{"compound": "Bi2PoSeTe", "space_group": "P2/m", "method": "r²SCAN+D4", "energy of formation [eV per atom]": -0.32}
{"compound": "Al4CuMnTi2", "space_group": "P4/mmm", "method": "PBEsol", "largest atomic moment [μB]": 2.41, "magnetisation [T]": 0.00, "size of the spin polarisation at Fermi level [%]": 0.00, "lead of parallel spins over the best other order [meV per magnetic atom]": -31}
{"compound": "B14Rh6Sc7Y3", "space_group": "P6/mmm", "system": "without spin polarization", "method": "r²SCAN", "theoretical band gap [eV]": 0.00}
{"compound": "AuCuGe", "space_group": "F-43m", "method": "r²SCAN", "density [g/cm³]": 10.39, "energy above competing phases [meV/atom]": 176, "cohesive energy [eV/atom]": 3.59, "states at Fermi level [per eV per atom]": 0.38}
{"compound": "O2Sc2Sn", "space_group": "I4/mmm", "method": "r²SCAN", "net moment [μB per atom]": 0.00}
{"compound": "Cs4HgP2", "space_group": "R-3m", "system": "start: r²SCAN", "method": "G0W0 from r²SCAN", "least direct gap by G0W0 from r2SCAN [eV]": 2.05, "excess of the least direct gap over the band gap by G0W0 from r2SCAN [eV]": 0.31}
{"compound": "PdTiS2", "space_group": "C2/m", "method": "r²SCAN+rVV10", "density [g/cm³]": 5.36, "energy above competing phases [meV/atom]": 35, "cohesive energy [eV/atom]": 5.02, "states at Fermi level [per eV per atom]": 0.40}
{"compound": "GeS5Sr2Zn", "space_group": "P2_1/c", "method": "r²SCAN", "net moment [μB per atom]": 0.00}
{"compound": "Zn4SnO5", "space_group": "R-3m", "method": "r²SCAN+rVV10", "volume [Å³ per atom]": 11.8}
{"compound": "KBiTc2O6", "space_group": "Pmn21", "method": "HSE06", "theoretical least direct gap [eV]": 2.58}
{"compound": "AgGaS2", "space_group": "Fd-3m", "method": "r²SCAN", "energy of formation [eV per atom]": -0.43, "expt.": "AgGaS2 (I-42d): formation enthalpy -302.8 kJ/mol (298 K, EMF)"}
{"compound": "Be2MgN2", "space_group": "P-3m1", "method": "PBEsol", "volume [Å³ per atom]": 7.6, "expt.": "volume 7.70 Å³/atom (diffraction)"}
{"compound": "Ca2PY", "space_group": "P4/nmm", "method": "r²SCAN", "largest atomic moment [μB]": 0.04, "magnetisation [T]": 0.01, "size of the spin polarisation at Fermi level [%]": 3}
{"compound": "CoPd2Sc", "space_group": "P4/mmm", "method": "PBEsol", "volume [Å³ per atom]": 14.4}
{"compound": "CoMn4 (01-15)", "space_group": "R-3m", "method": "r²SCAN", "work function [eV]": 4.52}
{"compound": "LiN2OYZr", "space_group": "R3m", "method": "HSE06", "theoretical band gap [eV]": 3.10}
{"compound": "MnPd5", "space_group": "P6/mmm", "method": "r²SCAN", "density [g/cm³]": 9.60, "energy above competing phases [meV/atom]": 321, "cohesive energy [eV/atom]": 3.89, "states at Fermi level [per eV per atom]": 0.80}
{"compound": "CoFe2MnO10V2", "space_group": "Pmc2_1", "method": "r²SCAN+U", "net moment [μB per atom]": 0.12}
{"compound": "Mn3NiSc2 (01-12)", "space_group": "R-3m", "method": "r²SCAN", "work function [eV]": 3.71}
{"compound": "InGaSeS", "space_group": "R3m", "method": "r²SCAN+rVV10", "theoretical band gap [eV]": 1.26}
{"compound": "BaMgMoO5", "space_group": "P-1", "method": "r²SCAN", "volume [Å³ per atom]": 15.6}
{"compound": "Au2S4Sc2Sn", "space_group": "Amm2", "method": "r²SCAN+rVV10", "density [g/cm³]": 6.09, "energy above competing phases [meV/atom]": 81, "cohesive energy [eV/atom]": 4.80, "states at Fermi level [per eV per atom]": 0.10}
{"compound": "Mo2S5", "space_group": "P1", "method": "r²SCAN+rVV10", "volume [Å³ per atom]": 19.7}
{"compound": "BeTe4SeO10F4", "space_group": "Pm", "method": "HSE06+D3", "volume [Å³ per atom]": 14.5}
{"compound": "Be2CuO3", "space_group": "P4_2/mmc", "method": "r²SCAN+U", "energy of formation [eV per atom]": -2.28}
{"compound": "N5SiW3", "space_group": "P-3", "method": "r²SCAN", "energy of formation [eV per atom]": -0.74}
{"compound": "FeN", "space_group": "F-43m", "method": "r²SCAN", "bulk modulus [GPa]": 168, "expt.": "FeN (P63/mmc): bulk modulus 185 GPa (single crystal, single-crystal synchrotron XRD in a diamond anvil cell)"}
{"compound": "MnPdSi", "space_group": "Pnma", "method": "r²SCAN", "volume [Å³ per atom]": 14.1}
{"compound": "Bi2NiO5", "space_group": "P-1", "method": "r²SCAN+U+rVV10", "theoretical least direct gap [eV]": 0.76}
{"compound": "FeMnSi", "space_group": "Pnma", "system": "without spin polarization", "method": "r²SCAN", "energy of formation [eV per atom]": 0.13}
{"compound": "MgPdCu", "space_group": "Pnma", "method": "r²SCAN", "net moment [μB per atom]": 0.00}
{"compound": "B2O5Si", "space_group": "P3_121", "method": "r²SCAN+rVV10", "volume [Å³ per atom]": 10.8}